DFT results

Crystal  Space group  Case  Theory  Remark  Result  experimental value
CuP<sub>2</sub>  P2<sub>1</sub>/c  -  HSE06  -  theoretical largest E<sub>g</sub> near the Fermi energy 1.573 eV; theoretical occupied-unoccupied gap 1.573 eV  band gap = 1.51 eV (optical absorption edge at room temperature)
ZrSnS<sub>4</sub>  P3m1  iodine on the sulfur site (site 3 of 8), 1 in 24  PBE+D3(BJ)  doubtful  theoretical largest E<sub>g</sub> near the Fermi energy 0.568 eV  -
perovskite KMgF3  Pm-3m  -  LAK  -  theoretical largest E<sub>g</sub> near the Fermi energy 8.178 eV; theoretical occupied-unoccupied gap 8.178 eV  -
Al2PSb  P-4m2  Te substituting for Sb, 1 in 8  PBE+D3(BJ)  -  theoretical largest E<sub>g</sub> near the Fermi energy 0.475 eV; theoretical occupied-unoccupied gap 0.000 eV  -
AlGaN2  Cm  neutral H interstitial, under -1% of biaxial strain in the (11-20) plane, 32-atom cell  AM05  -  theoretical largest E<sub>g</sub> near the Fermi energy 2.337 eV; theoretical occupied-unoccupied gap 0.000 eV  -
Zn<sub>5</sub>S<sub>2</sub>Te<sub>3</sub>  Cm  -  PBE  -  theoretical largest E<sub>g</sub> near the Fermi energy 0.385 eV; theoretical occupied-unoccupied gap 0.385 eV  -
Ga2SeS  P3m1  -  HSE06  -  theoretical largest E<sub>g</sub> near the Fermi energy 2.030 eV; theoretical occupied-unoccupied gap 2.030 eV  -
zincblende SnC  -  boron on the carbon site, 25% B  PBE0  doubtful  theoretical largest E<sub>g</sub> near the Fermi energy 0.833 eV; net μ<sub>spin</sub> per cell 0.111 Bohr magnetons; largest on-site spin moment 0.019 Bohr magnetons  -